First-principles data

1. α-W, -1% uniaxial strain along [110]: HSE06 hybrid DFT mean density of states in a window of roughly ±0.2 eV centred on E_F 0.283 states/eV per atom, avg. Fermi velocity v_F 10.27 10⁵ m/s
2. orthorhombic Al5Cr2V2 (Immm), +2% biaxial strain in the (001) plane: optPBE-vdW mean density of states in a window of roughly ±0.2 eV centred on E_F 0.752 states/eV per atom, spin polarization P close to the Fermi level -4.02 %, largest on-site spin moment 1.245 Bohr magnetons
3. orthorhombic ordered LaAu2ZnAl0.5Ga0.5 (C222), +1.8% shear strain between [100] and [010]: GAM (remark: doubtful: the k-mesh, or the interpolation on it, may be too coarse) mean density of states in a window of roughly ±0.2 eV centred on E_F 0.718 states/eV per atom
4. Tl2BaPtO4 (I-4m2), on the lattice of K2BaPtO4: OFR2 (remark: doubtful: a missing or small moment may come from starting with too little spin, or none) mean density of states in a window of roughly ±0.2 eV centred on E_F 1.182 states/eV per atom
5. tetragonal Ga3Co2Mn (P4/mmm), at 12 GPa: DFT (PBEsol) mean density of states in a window of roughly ±0.2 eV centred on E_F 0.430 states/eV per atom, spin polarization P close to the Fermi level -5.60 %, largest on-site spin moment 2.127 Bohr magnetons, E_MAE (easy axis > 0) 0.076 meV/atom, magnetocrystalline anisotropy constant K (K > 0 for an easy axis) 1.085 MJ/m³, orbital magnetic moment of the most magnetic element 0.028 Bohr magnetons
6. TaNi2B4 (Immm): HSE12 mean density of states in a window of roughly ±0.2 eV centred on E_F 0.206 states/eV per atom
7. orthorhombic Al4NiPtAgCo (Pmmm): DFT (PBEsol) mean density of states in a window of roughly ±0.2 eV centred on E_F 0.433 states/eV per atom, spin polarization P close to the Fermi level -7.63 %, largest on-site spin moment 0.346 Bohr magnetons
8. γ′-Co3Ta, +3% uniaxial strain along [111]: HSE06 hybrid DFT mean density of states in a window of roughly ±0.2 eV centred on E_F 0.355 states/eV per atom, avg. Fermi velocity v_F 5.198 10⁵ m/s
9. hexagonal CuNiSr2P2 (P-6m2): DFT (PBEsol) mean density of states in a window of roughly ±0.2 eV centred on E_F 0.386 states/eV per atom, isotropic shear modulus μ (Hill approximation) 48.01 GPa, VRH-averaged elastic modulus E 120.2 GPa, elastic constant C11 168.1 GPa, elastic constant C12 62.91 GPa, elastic constant C13 40.30 GPa
10. trigonal InCu3AuAg (P3m1): r²SCAN-L mean density of states in a window of roughly ±0.2 eV centred on E_F 0.284 states/eV per atom
11. MoPt2 (Immm), -1% biaxial strain in the (010) plane: MS-PBEl mean density of states in a window of roughly ±0.2 eV centred on E_F 0.569 states/eV per atom, avg. Fermi velocity v_F 5.749 10⁵ m/s, E_strain 4.703 meV/atom, mean in-plane stress (negative in compression) -5.070 GPa
12. cubic GaCu2Mn (Fm-3m), started as I4/mmm: LDA+SOC mean density of states in a window of roughly ±0.2 eV centred on E_F 0.359 states/eV per atom, largest on-site spin moment 3.311 Bohr magnetons, largest orbital moment magnitude on any atom 0.006 Bohr magnetons
13. orthorhombic Al3PtY4 (Pmm2), -1.5% biaxial strain in the (010) plane: r2SCAN meta-GGA mean density of states in a window of roughly ±0.2 eV centred on E_F 0.719 states/eV per atom, E_strain 3.851 meV/atom, mean in-plane stress (negative in compression) -1.767 GPa
14. orthorhombic Ir7Ti2 (Fmmm): BEEF-vdW mean density of states in a window of roughly ±0.2 eV centred on E_F 1.046 states/eV per atom
15. monoclinic Co2Y3Si3 (C2/m): r2SCAN meta-GGA mean density of states in a window of roughly ±0.2 eV centred on E_F 0.534 states/eV per atom
16. rhombohedral TaHf2Se6 (R-3), +1.6% biaxial strain in the (0001) plane: rev-vdW-DF2 mean density of states in a window of roughly ±0.2 eV centred on E_F 0.442 states/eV per atom, E_strain 5.243 meV/atom, mean in-plane stress (negative in compression) 2.189 GPa
17. ζ-Ta4C3 (R-3m): mBEEF mean density of states in a window of roughly ±0.2 eV centred on E_F 0.226 states/eV per atom
18. hexagonal Ir3Fe (P6_3/mmc), on the lattice of WIr3: r2SCAN meta-GGA mean density of states in a window of roughly ±0.2 eV centred on E_F 1.029 states/eV per atom, spin polarization P close to the Fermi level 47.57 %, largest on-site spin moment 3.243 Bohr magnetons
19. cubic In2Sc6N (Fm-3m), +1.5% biaxial strain in the (111) plane: rSCAN mean density of states in a window of roughly ±0.2 eV centred on E_F 0.999 states/eV per atom
20. TiWSe4 (P2/m), on the lattice of HfWSe4: HSE06 hybrid DFT mean density of states in a window of roughly ±0.2 eV centred on E_F 0.472 states/eV per atom
21. monoclinic SnAu6Sr2 (C2/m): WC mean density of states in a window of roughly ±0.2 eV centred on E_F 0.298 states/eV per atom
22. tetragonal Cr3Ta2 (I4/mmm): LAK mean density of states in a window of roughly ±0.2 eV centred on E_F 0.715 states/eV per atom
23. cubic ordered PuSe0.25S0.75 (Pm-3m), +2.4% biaxial strain in the (001) plane: DFT-LDA mean density of states in a window of roughly ±0.2 eV centred on E_F 3.389 states/eV per atom, spin polarization P close to the Fermi level 89.37 %, largest on-site spin moment 4.824 Bohr magnetons, E_strain 19.27 meV/atom, mean in-plane stress (negative in compression) 5.591 GPa
24. CrCo2PdN (P4/mmm): DFT-LDA mean density of states in a window of roughly ±0.2 eV centred on E_F 1.411 states/eV per atom, spin polarization P close to the Fermi level 3.12 %, largest on-site spin moment 0.965 Bohr magnetons
25. tetragonal Pt2CoPd (P4/mmm): v2-sregTM mean density of states in a window of roughly ±0.2 eV centred on E_F 0.941 states/eV per atom, avg. Fermi velocity v_F 3.694 10⁵ m/s, spin polarization P close to the Fermi level -9.97 %, largest on-site spin moment 2.088 Bohr magnetons
26. monoclinic InNaAs (C2/m), -1% biaxial strain in the (001) plane: DFT (PBEsol) mean density of states in a window of roughly ±0.2 eV centred on E_F 0.090 states/eV per atom, E_strain 0.863 meV/atom, mean in-plane stress (negative in compression) -0.518 GPa
27. tetragonal Sn2Au2Sr (P4/nmm), on the lattice of SrAu2Zn2: PBEsol+D3(BJ) (remark: doubtful) mean density of states in a window of roughly ±0.2 eV centred on E_F 0.375 states/eV per atom
28. rhombohedral TiMn2FeO6 (R3): DFT (PBEsol) mean density of states in a window of roughly ±0.2 eV centred on E_F 0.507 states/eV per atom, spin polarization P close to the Fermi level -76.88 %, largest on-site spin moment 3.771 Bohr magnetons, ν_H 0.335, polycrystalline longitudinal sound velocity 7.092 km s⁻¹, polycrystalline shear wave velocity 3.534 km s⁻¹
29. trigonal In2CuAg2Pd (P3m1), on the lattice of NiAg2CuIn2: SOGGA mean density of states in a window of roughly ±0.2 eV centred on E_F 0.249 states/eV per atom
30. tetragonal ordered ScRh2Ga0.5Al0.5 (P4/mmm): HSE06 hybrid DFT mean density of states in a window of roughly ±0.2 eV centred on E_F 0.087 states/eV per atom
31. tetragonal Ru5MoSi4 (P4/mmm): PBEsol+SOC mean density of states in a window of roughly ±0.2 eV centred on E_F 0.310 states/eV per atom
32. AlB2-type CrB2: r²SCAN+SOC mean density of states in a window of roughly ±0.2 eV centred on E_F 0.394 states/eV per atom, largest on-site spin moment 2.168 Bohr magnetons, largest orbital moment magnitude on any atom 0.010 Bohr magnetons; vs experimental value: ordered moment 0.5 μB (for Cr, in a cycloidal order, by neutron scattering, on a very thin sample)